DFT results

Task: estimate the r2SCAN+D4 result for V<sub>2</sub>ZrH<sub>4</sub> [I4<sub>1</sub>/a].
Answer: net magnetization 0.00 Bohr magnetons per atom

Q: What does DFT (PBE) give for ZrNb3Ru4 [Im-3m]?
A: The net magnetization is 0.00 Bohr magnetons per atom.

Q: What does r2SCAN+U fit to orders give for tetragonal CoBiO<sub>3</sub> [P4mm] (transition: Néel)?
A: The Curie-Weiss temperature from energy mapping is -651 K, the spin-wave bandwidth (total-energy mapping method) is 72 meV and the magnon velocity from energy mapping is 28.5 km/s.

Q: What does HSE06 hybrid DFT give for Cs3AgS2 [R-3c]?
A: The theoretical E<sub>g</sub>^dir is 3.11 eV.

Task: estimate the r2SCAN+rVV10 result for K<sub>2</sub>Se<sub>3</sub> [Cmc2<sub>1</sub>].
Answer: theoretical energy gap 0.93 eV

Task: estimate the r2SCAN meta-GGA result for tetragonal Mn2NiGa [I-4m2].
Answer: ΔH<sub>f</sub> -0.26 eV atom⁻¹

Task: estimate the r2SCAN meta-GGA result for Sr<sub>3</sub>N<sub>2</sub>Te [Pnma].
Answer: mean atomic volume 25.0 Å^3/atom

Q: What does r2SCAN meta-GGA give for 1T-MnO<sub>2</sub>?
A: The theoretical E<sub>g</sub>^dir is 2.49 eV.
As measured, MnO2 (P42/mnm) has a band gap of 0.26 eV (powder).

Task: estimate the r2SCAN+rVV10 result for Ta<sub>7</sub>Te<sub>24</sub>I<sub>10</sub> [P-1].
Answer: mean atomic volume 33.8 Å^3/atom
As measured, it has a volume of 32.85 Å³/atom (296 K, diffraction).

Q: What does r2SCAN meta-GGA give for BaCu6O8 [Cmmm]?
A: The volumetric mass density is 5.72 g/cc, the cohesive energy is 4.23 eV atom⁻¹ and the electronic density of states at the Fermi level N(E<sub>F</sub>) is 0.228 per eV per atom.

Task: estimate the DFT (PBE) result for LaEuO2Se [Cmcm].
Answer: ΔH<sub>f</sub> -2.78 eV atom⁻¹

Q: What does DFT (PBE) give for IrSiO<sub>4</sub> [P-42<sub>1</sub>m]?
A: The mean atomic volume is 9.5 Å^3/atom.

Task: estimate the r2SCAN+rVV10 result for AuCuNa<sub>2</sub>Br<sub>6</sub> [P1].
Answer: net magnetization 0.00 Bohr magnetons per atom

Task: estimate the r2SCAN meta-GGA result for Zn<sub>2</sub>P<sub>2</sub>S<sub>6</sub> [R-3].
Answer: ΔH<sub>f</sub> -0.52 eV atom⁻¹

Task: estimate the HSE06 hybrid DFT result for Zr<sub>3</sub>N<sub>3</sub>ICl<sub>3</sub> [C2/m].
Answer: theoretical energy gap 1.68 eV

Task: estimate the anisotropic Eliashberg theory in PBEsol result for BaCdSi [P-6m2].
Answer: superconducting critical temperature T<sub>c</sub> (anisotropic Migdal–Eliashberg) 0.5 K

Q: What does DFT (PBE) give for NiCo2O4 [Imma]?
A: The site magnetic moment (max.) is 1.35 μ_B, the saturation magnetic polarisation J<sub>s</sub> is 0.00 T, the magnitude of the spin polarisation of the Fermi-level density of states is 0.0 % and the lowest energy among non-FM spin configurations, referenced to FM is -21 meV per magnetic atom.
In experiments on NiCo2O4 (spinel, Fd-3m), the saturation moment per atom is 0.214 μB.

Q: What does r2SCAN with independent particles and HSE06's gap, where absorption reaches 1 per μm give for K4BeP2 [R-3m] (gap: HSE06, wavelength: 589, thickness: 500) (remark: 0.76 eV above the gap)?
A: The threshold energy hν for an absorption coefficient of 1 per micron is 2.62 eV.

Task: estimate the DFT (PBE) result for Ru<sub>2</sub>CeB<sub>2</sub> [Fddd].
Answer: net magnetization 0.00 Bohr magnetons per atom

Q: What does r2SCAN+rVV10 give for CuLiO<sub>2</sub> [C2/c]?
A: The volumetric mass density is 4.16 g/cc and the cohesive energy is 4.10 eV atom⁻¹.

Q: What does r2SCAN meta-GGA give for Be4SiN4 [Pmm2]?
A: The net magnetization is 0.00 Bohr magnetons per atom.

Task: estimate the r2SCAN meta-GGA result for CaNiGe [P4/nmm].
Answer: theoretical energy gap 0.00 eV

Task: estimate the r2SCAN+U result for Ba2CrTcO6 [P63mc].
Answer: volumetric mass density 6.43 g/cc, energy relative to competing phases 7 meV/atom and electronic density of states at the Fermi level N(E<sub>F</sub>) 0.42 per eV per atom

Q: What does r2SCAN meta-GGA give for CuCa<sub>2</sub>LiN<sub>2</sub> [Pmmm]?
A: The volumetric mass density is 3.23 g/cc, the energy relative to competing phases is 43 meV/atom and the cohesive energy is 3.92 eV atom⁻¹.

Q: What does r2SCAN+rVV10 give for Fe<sub>2</sub>Cd<sub>2</sub>O<sub>5</sub> [Ima2]?
A: The net magnetization is 0.00 Bohr magnetons per atom.

Task: estimate the r2SCAN+rVV10 result for VN<sub>2</sub>Cl<sub>2</sub> [Immm].
Answer: volumetric mass density 2.66 g/cc and cohesive energy 4.53 eV atom⁻¹

Q: What does r2SCAN+rVV10 give for Cu<sub>8</sub>Li<sub>3</sub>Se<sub>8</sub> [P4/mmm]?
A: The mean atomic volume is 19.1 Å^3/atom.

Q: What does r2SCAN+rVV10 give for CsLiHgS2 [I-4m2]?
A: The net magnetization is 0.00 Bohr magnetons per atom.

Q: What does r2SCAN+rVV10 give for HfURb<sub>2</sub>Se<sub>6</sub> [Fm-3m]?
A: The ΔH<sub>f</sub> is -1.37 eV atom⁻¹.

Task: estimate the r2SCAN meta-GGA result for K<sub>2</sub>SrO<sub>4</sub> [P-4m2].
Answer: volumetric mass density 3.40 g/cc, energy relative to competing phases 226 meV/atom and cohesive energy 3.49 eV atom⁻¹

Q: What does PBEsol+DMFT at 1200 K with a fixed double counting, paramagnetic give for YCo13 [Fm-3c] (double counting: fixed, kelvin: 1200)?
A: The DMFT spectral gap in the paramagnetic state is 0.0 eV, the DMFT quasiparticle mass enhancement m*/m<sub>b</sub> is 1.9, the electronic specific heat coefficient γ per formula unit from dynamical mean-field theory is 192.5 mJ/(mol K²), the maximum single-axis long-lived local moment of the paramagnetic phase from DMFT is 0.9 μ_B and the largest equal-time local moment along one axis in DMFT is 1.61 μ_B.

Q: What does r2SCAN meta-GGA give for BaSi<sub>6</sub>ON<sub>8</sub> [Imm2]?
A: The volumetric mass density is 3.77 g/cc, the energy relative to competing phases is -9 meV/atom and the cohesive energy is 5.99 eV atom⁻¹.